{"formula": "KSi2P3", "sg": "C2/c", "xc": "r2SCAN0", "unit cell dimension a [Å]": 10.143, "cell parameter along the b axis [Å]": 10.143, "c [Å]": 21.103, "interaxial angle β [deg]": 96.92}
{"formula": "VInO4", "sg": "Cmcm", "case": "r2SCAN-optimized structure", "xc": "GLLB-SC", "computed minimum direct energy gap [eV]": 4.99}
{"formula": "TiOCl", "sg": "Pmmn", "xc": "r2SCAN+rVV10", "remark": "in its own antiferromagnetic order", "net spin moment [Bohr magnetons per atom]": 0.0}
{"formula": "TlCl", "sg": "Pm-3m", "xc": "vdW-DF2", "bulk elastic modulus [GPa]": 24, "lab value": "bulk modulus = 24.04 GPa (CsCl type, single crystal, 300 K, adiabatic, ultrasonic pulse)"}
{"formula": "β-FeNaO2", "xc": "optB86b-vdW", "remark": "in its own antiferromagnetic order", "net spin moment [Bohr magnetons per atom]": 0.0, "lab value": "FeNaO2 (R-3m): saturation moment per atom = 1.25 μB (in a saturating field, pulsed-field magnetization to 25 T)"}
{"formula": "Fe5Eu3O12", "sg": "Ia-3d", "xc": "r²SCAN", "net spin moment [Bohr magnetons per atom]": 0.7, "lab value": "saturation moment per atom = 0.139 μB (garnet, 0 K)"}
{"formula": "FeGeO6H6", "sg": "P1", "xc": "PBE0", "remark": "in the model cell's axes, which needn't be the real crystal's", "elastic tensor component C11 [GPa]": 155, "elastic tensor component C12 [GPa]": 36.5, "elastic tensor component C13 [GPa]": 39.6, "elastic tensor component C33 [GPa]": 169, "elastic tensor component C44 [GPa]": 40.0, "elastic tensor component C66 [GPa]": 42.9}
{"formula": "LaNi12B6", "sg": "Cmc21", "xc": "vdW-DF-cx", "volume [Å³ per atom]": 10, "lab value": "volume = 10.37 Å³/atom (diffraction)"}
{"formula": "PbCrO4", "sg": "P21/c", "xc": "AM05", "bulk elastic modulus [GPa]": 31, "lab value": "bulk modulus = 57 GPa (powder, 295 K, X-ray diffraction in a diamond cell)"}
{"formula": "A15 IrTi3", "xc": "vdW-DF3-opt2", "unit cell dimension a [Å]": 4.975, "lab value": "a = 5.012 Å (experimental value quoted from ICSD 641115)"}
{"formula": "α-NiS", "sg": "P63/mmc", "xc": "BLYP", "elastic tensor component C33 [GPa]": 149, "elastic tensor component C44 [GPa]": 6.0, "elastic tensor component C66 [GPa]": 27.7}
{"formula": "FeNbSb half-Heusler", "xc": "BEEF-vdW", "unit cell dimension a [Å]": 5.975, "lab value": "a = 5.956 Å (300 K, powder XRD)"}
{"formula": "SnAu2K2S4", "sg": "P-1", "xc": "BLYP", "formation energy per atom [eV atom⁻¹]": -0.8}
{"formula": "magnesite (MgCO3)", "sg": "R-3c", "xc": "BEEF-vdW", "volume [Å³ per atom]": 10, "lab value": "volume = 9.31 Å³/atom (diffraction)"}
{"formula": "L12 ZrRh3", "sg": "Pm-3m", "xc": "RPBE", "formation energy per atom [eV atom⁻¹]": -0.7}
{"formula": "D03 GaFe3", "xc": "optB86b-vdW", "net spin moment [Bohr magnetons per atom]": 1.5}
{"formula": "V3BiPb3O12", "sg": "Cc", "xc": "revTPSS", "formation energy per atom [eV atom⁻¹]": -1.9}
{"formula": "hexagonal MnLuO3", "sg": "P6_3cm", "xc": "B3LYP", "shear modulus (isotropic average) [GPa]": 82.8, "polycrystalline Young's modulus E [GPa]": 213, "effective isotropic Poisson ratio": 0.288, "elastic tensor component C11 [GPa]": 237, "elastic tensor component C12 [GPa]": 112, "elastic tensor component C13 [GPa]": 125}
{"formula": "CdCs2Ge3S8", "sg": "P2_12_12_1", "xc": "rVV10", "unit cell dimension a [Å]": 7.476, "cell parameter along the b axis [Å]": 12.189, "c [Å]": 17.338, "lab value": "a = 7.419, b = 12.51, c = 17.084 Å (293 K, diffraction, on the paper's own axes)"}
{"formula": "rock-salt CrN", "sg": "Fm-3m", "xc": "BEEF-vdW", "remark": "in the listed cell's axes, as a mean over any domains of the calculated Pmmn structure", "elastic tensor component C11 [GPa]": 519, "elastic tensor component C12 [GPa]": 90.9, "elastic tensor component C13 [GPa]": 90.9, "elastic tensor component C33 [GPa]": 519, "elastic tensor component C44 [GPa]": 128, "elastic tensor component C66 [GPa]": 128, "lab value": "CrN (Fm-3m): C11 = 540 GPa (film, X-ray diffraction strain analysis of a polycrystalline coating)"}
{"formula": "CuBa2TeO6", "sg": "C2/m", "xc": "vdW-DF-cx", "spin moment of copper [μ_B]": 0.52}
{"formula": "IrEuGe3", "sg": "I4mm", "xc": "LDA", "formation energy per atom [eV atom⁻¹]": -0.7}
{"formula": "tetragonal TlS", "sg": "I4/mcm", "xc": "HSE06", "volume [Å³ per atom]": 27, "lab value": "volume = 25.76 Å³/atom (diffraction)"}
{"formula": "C11b CuHf2", "xc": "r²SCAN", "formation energy per atom [eV atom⁻¹]": -0.2}